Computed values

CdHgBr2I2 (P-4m2) | HSE06@PBE | computed max. energy gap near E_F 2.210 eV | computed highest occupied to lowest unoccupied eigenvalue gap 2.210 eV
PtPdSe4 (P21/c), (001) face, film 5.9 angstroms in thickness | PET-OMAD-S (machine-learned potential) | surface energy per unit area 0.43 J m⁻²
ordered Sn0.75Ge0.25S2 (I-42m) | PBE+D3(BJ) | E_f -0.42 eV per atom
ScAlIn2O6 (R3) | DFT-PBE (remark: doubtful: it includes the strain energy of another functional's geometry) | mixing energy relative to ScIn3O6 and ScAl3O6 in the R3 structure 31.08 meV per atom
CuInSSe (R3m) | PET-MAD-S 1.6 (machine-learned potential) | E_f -0.55 eV per atom
ordered Mg0.5Zn0.5O (P3m1), (11-20) face, film 9.8 angstroms in thickness | DFT-PBEsol | E_vac − E_VBM 5.73 eV
InSe (R3m) | PBE+D3 (remark: doubtful: it includes the strain energy of another functional's geometry) | E_f -0.55 eV per atom; vs observed: formation enthalpy -118 kJ/mol (at 298 K)
Ta3CN2 (Amm2) | DFT-PBEsol | D(E) averaged from about 0.2 eV below to about 0.2 eV above E_F 0.221 states/eV per atom
diamond cubic Sn, neutral vacancy, vs. pure elements, 32 atoms/cell | GFN1-xTB (tight binding) | formation enthalpy 1.36 eV; vs observed: Sn (I41/amd): vacancy formation energy 0.5 eV (positron annihilation)
TiTaGe2Si2 (C2), (100) surface, 4.3 Å film | DFT-PBEsol | surface energy per unit area 1.65 J m⁻²
Pt (Fm-3m), substitutional Zn, 1 out of 27 | DFT-PBEsol | D(E) averaged from about 0.4 eV below to about 0.4 eV above E_F 1.330 states/eV per atom
TaOs2Al (Fm-3m) | PET-OMAD-S (machine-learned potential) | E_f -0.50 eV per atom